According to PBE+D3(BJ), Mo$_2$W$_2$SSe$_7$ (P3m1) has a cell parameter a of 3.262 Å, a c of 25.36 Å, a density of 8.130 g cm⁻³, an average distance from each atom to its closest neighbor of 2.511 Å, a smallest first-neighbour distance of tungsten of 2.423 Å and a maximum distance from W to its first-shell neighbors of 2.540 Å.
At the r2SCAN level, WHfN (P31m) (under biaxial strain of +1.6% in the (11$\bar{2}$0) plane) shows a cell parameter a of 5.351 Å, a c of 5.049 Å, a density of 15.19 g cm⁻³, an average distance from each atom to its closest neighbor of 2.134 Å, a smallest first-neighbour distance of nitrogen of 2.062 Å and a maximum distance from N to its first-shell neighbors of 2.257 Å.
According to PBE, InZn$_2$LiTe$_4$ (I$\bar{4}$2m) (at 0.5 GPa) has a cell parameter a of 6.266 Å, a c of 12.65 Å, a density of 5.099 g cm⁻³, an average distance from each atom to its closest neighbor of 2.701 Å and an average Te-site bond length (4 nearest neighbors) of 2.724 Å.
According to PBEsol, GeInScSe4 (I-4m2) (+1% equibiaxial strain in (001)) has a cell parameter a of 5.528 Å, a c of 10.89 Å, a density of 5.470 g cm⁻³, an average distance from each atom to its closest neighbor of 2.691 Å, a smallest first-neighbour distance of scandium of 2.675 Å and a maximum distance from Sc to its first-shell neighbors of 2.764 Å.
At the PBEsol level, Ni$_3$Pt$_3$CoMn (P$\bar{4}$m2) shows a cell parameter a of 3.680 Å, a c of 7.433 Å, a density of 14.44 g cm⁻³ and an average distance from each atom to its closest neighbor of 2.553 Å.
At the PBEsol level, TiZr$_2$HfO$_8$ (I$\bar{4}$) shows a cell parameter a of 5.010 Å, a c of 10.36 Å, a density of 6.855 g cm⁻³, an average distance from each atom to its closest neighbor of 1.973 Å, a smallest first-neighbour distance of hafnium of 2.033 Å and a maximum distance from Hf to its first-shell neighbors of 2.033 Å.
According to PBE, BaPSe3 (P21/c) has a cell parameter a of 7.136 Å, a b-axis lattice constant of 8.136 Å, a c of 12.48 Å, a density of 4.469 g cm⁻³, an average distance from each atom to its closest neighbor of 2.436 Å and a conventional unit cell angle β of 123.8 deg. When BaPSe3 (P21/c) is measured, a = 7.046 Å (single crystal, single-crystal X-ray diffraction, on the paper's own axes).
According to PBE, CoPt (Pm-3m) has a cell parameter a of 3.012 Å, a density of 15.43 g cm⁻³, an average distance from each atom to its closest neighbor of 2.609 Å and a shortest Pt nearest-neighbor distance of 2.609 Å. In the lab, CoPt (P4/mmm) shows a density of 15.5 g/cm³ (equiatomic permanent-magnet alloy).
According to PBE, Ti$_4$GeSi$_7$ (C2) (+1.2% uniaxial strain parallel to [001]) has a cell parameter a of 4.826 Å, a b-axis lattice constant of 8.294 Å, a c of 8.709 Å, a density of 4.390 g cm⁻³, an average distance from each atom to its closest neighbor of 2.563 Å and a smallest first-neighbour distance of germanium of 2.608 Å.
At the PBEsol level, Ti$_2$ZrBa$_3$O$_9$ (P4mm) (at 10 GPa) shows a cell parameter a of 3.989 Å, a c of 11.88 Å, a density of 6.528 g cm⁻³, an average distance from each atom to its closest neighbor of 2.123 Å, a smallest first-neighbour distance of oxygen of 1.909 Å and a maximum distance from O to its first-shell neighbors of 2.095 Å.
At the PBEsol level, Ruddlesden–Popper Nb$_2$SrLi$_2$O$_7$ (I4/mmm) shows a cell parameter a of 3.947 Å, a c of 17.99 Å, a density of 4.731 g cm⁻³ and an average distance from each atom to its closest neighbor of 2.026 Å. As measured, it has a = 3.958, c = 18.011 Å (diffraction).
According to PBEsol, Si$_5$C$_3$Ge$_2$ (R3m) (at 1.5 GPa) has a cell parameter a of 3.474 Å, a c of 43.25 Å, a density of 3.546 g cm⁻³, an average distance from each atom to its closest neighbor of 2.045 Å, a smallest first-neighbour distance of germanium of 1.987 Å and a maximum distance from Ge to its first-shell neighbors of 2.336 Å.
At the PBEsol level, Pt2Pd2GeSi3 (Pm) shows a cell parameter a of 5.612 Å, a b-axis lattice constant of 3.561 Å, a c of 6.028 Å, a density of 10.47 g cm⁻³, an average distance from each atom to its closest neighbor of 2.438 Å and a conventional unit cell angle β of 90.03 deg.
At the PBEsol level, In3Al3P5As (P3m1) shows a cell parameter a of 4.021 Å, a c of 19.91 Å, a density of 3.902 g cm⁻³ and an average distance from each atom to its closest neighbor of 2.439 Å.
At the PBE level, a sheet of VSnS2Se2 (+1.5% uniaxial strain in its plane, at right angles to a shortest lattice vector) shows a cell parameter a of 3.460 Å, a b-axis lattice constant of 6.610 Å, an average distance from each atom to its closest neighbor of 2.488 Å, a distance between the outermost atomic planes of 3.237 Å, a smallest first-neighbour distance of sulfur of 2.406 Å and a maximum distance from S to its first-shell neighbors of 2.643 Å.
According to r2SCAN, Al$_2$CuAg (Pmm2) has a cell parameter a of 2.864 Å, a b-axis lattice constant of 4.216 Å, a c of 4.920 Å, a density of 6.299 g cm⁻³, an average distance from each atom to its closest neighbor of 2.657 Å and a smallest first-neighbour distance of silver of 2.697 Å.